First-principles data

| crystal | space group | method | remark | result | experiment |
|---|---|---|---|---|---|
| interface between Bi(0001) and zircon-type ZrSiO4(101) | - | r²SCAN+rVV10 | - | spacing 2.65 Å | - |
| Fm-3m PbF2(110) with a P2_1/c As2Se3(010) overlayer | - | r²SCAN+rVV10 with HSE06 band edges | - | valence offset (film less substrate) 1.67 eV; conduction offset (film less substrate) -1.80 eV | - |
| Pna2_1 CdP2(010) with an I4_1/amd GdVO4(110) overlayer | - | r²SCAN+rVV10 with HSE06 band edges | 4f levels left out | valence offset (film less substrate) -3.61 eV; conduction offset (film less substrate) -1.27 eV | - |
| P6_3/mmc BN(0001) covered by P2_1/c XeF4(100) | - | r²SCAN+rVV10 | - | work of separation 0.198 J/m²; shortest distance across 2.81 Å; interface dipole 0.149 eV | - |
| I4/m Ti5Te4(110) covered by Pm-3m YMg(100) | - | r²SCAN+rVV10 | - | work of separation 1.63 J/m²; shortest distance across 2.93 Å; contact potential -0.770 eV | - |
| Fd-3m Si(100) covered by Fd-3m ZnRh2O4(100) | - | r²SCAN+rVV10 | - | work of separation 3.85 J/m²; shortest distance across 1.64 Å; interface dipole -0.0820 eV | - |
| LaB3O6 | P2_1/c | r2SCAN | - | volume 9.1 Å³/atom | LaB3O6 (C2/c): volume = 10.53 Å³/atom (diffraction) |
| R-3m Bi3Se4(0001) covered by P6_3/mmc Ta2GaC(0001) | - | r²SCAN+rVV10 | - | work of separation 3.42 J/m²; shortest distance across 2.57 Å; contact potential 0.310 eV | - |
| Pm-3n Mo3Si(111) covered by P-3m1 Sc2C(0001) | - | r²SCAN+rVV10 | - | work of separation 3.28 J/m²; shortest distance across 2.74 Å; contact potential -0.422 eV | - |
| I4/mmm Sr4P2O(001) with a Fm-3m Pt(111) overlayer, coincidence cell 2 | - | r²SCAN+rVV10 with HSE06 band edges | this method failed a lab check: a barrier's change between two metals on one substrate | electron barrier 0.700 eV; hole barrier 1.21 eV | - |
| F-43m AlAs(110) with a R-3 MnTiO3(01-12) overlayer | - | r²SCAN+rVV10 with HSE06 band edges | - | valence offset (film less substrate) -2.28 eV; conduction offset (film less substrate) -0.907 eV | - |
| I4_1/a NbO2(101) with a R-3m Sr2NBr(0001) overlayer | - | r²SCAN+rVV10 with HSE06 band edges | - | valence offset (film less substrate) -0.582 eV; conduction offset (film less substrate) 0.780 eV | - |
| Cmc2_1 Mg2PN3(100) with a P2_1/c ZrO2(110) overlayer | - | r²SCAN+rVV10 with HSE06 band edges | - | valence offset (film less substrate) -2.05 eV; conduction offset (film less substrate) -2.00 eV | - |
| Er3Si5 on AlSb(110) | - | r2SCAN | - | interface energy -0.0975 J/m² | - |
| R-3m AgScO2(0001) on Fdd2 PdF4(110) | - | r²SCAN+rVV10 | - | work of separation 1.66 J/m²; shortest distance across 2.16 Å; interface dipole -4.44 eV | - |
| Pm-3m RbCaF3(100) covered by Im-3m Mo(100) | - | r²SCAN+rVV10 | - | shortest distance across 2.31 Å; interface dipole 2.79 eV | - |